Task: estimate the r²SCAN0 result for Cu8SeO3 (F-43m).
Answer: atomic volume 15.3 Å^3/atom

Task: estimate the CHGNet 0.3.0 (machine-learned potential) result for FeB (Cmcm) (+2.25% shear strain between [100] and [001]).
Answer: lowest zone-centre optic mode frequency (negative when imaginary) 133.0 cm-1

Q: What does r²SCAN give for Mg2Hg4S3Se3 (P2/m)?
A: The N(E) within ~0.4 eV of EF is 0.218 states/eV per atom.

Task: estimate the PET-OMat-S (machine-learned potential) result for cubic VCoSi (No. 216).
Answer: atomic volume 13.3 Å^3/atom
Measurements on VCoSi (Pnma) find a volume of 12.23 Å³/atom (293 K, diffraction).

Q: What does r²SCAN+D3(BJ) give for rock-salt InAs (Fm-3m) (-4.5% uniaxial strain along [110]) (remark: doubtful)?
A: The ΔE vs. the undeformed cell is 13.89 meV/atom.

Q: What does r²SCAN give for orthorhombic magnesium silicon nitride (under uniaxial strain of -2.4% in the [100] direction) (remark: without LO-TO splitting)?
A: The highest Γ-point phonon frequency is 972 cm-1.
As measured, unstrained MgSiN2 (wurtzite-derived orthorhombic, Pna21) has a highest zone-centre phonon of 1026 cm⁻¹ (powder, Raman).

Task: estimate the HISS result for VNiSi (Imma).
Answer: atomic volume 11.3 Å^3/atom

Task: estimate the r²SCAN result for orthorhombic KLi₅H₄At₂ (No. 21) (remark: doubtful).
Answer: harmonic average of the effective mass of holes over crystal directions 2.258 m₀

Q: What does LDA give for tetragonal Ag₂BiGaSe₄ (No. 82) (remark: without LO-TO splitting)?
A: The highest Γ-point phonon frequency is 237 cm-1.

Task: estimate the r²SCAN result for Si2Ge3C (Imm2) (+1.5% shear strain between [010] and [100]).
Answer: lowest zone-centre optic mode frequency (negative when imaginary) 106.2 cm-1

Q: What does PBEsol give for tetragonal silver niobium oxide (No. 99)?
A: The ΔHf is -1.85 eV per atom.

Task: estimate the HSE06 result for rhombohedral cadmium(II) selenide (No. 160) (under uniaxial strain of -1% in the [11̄00] direction) (remark: without LO-TO splitting).
Answer: highest Γ-point phonon frequency 199 cm-1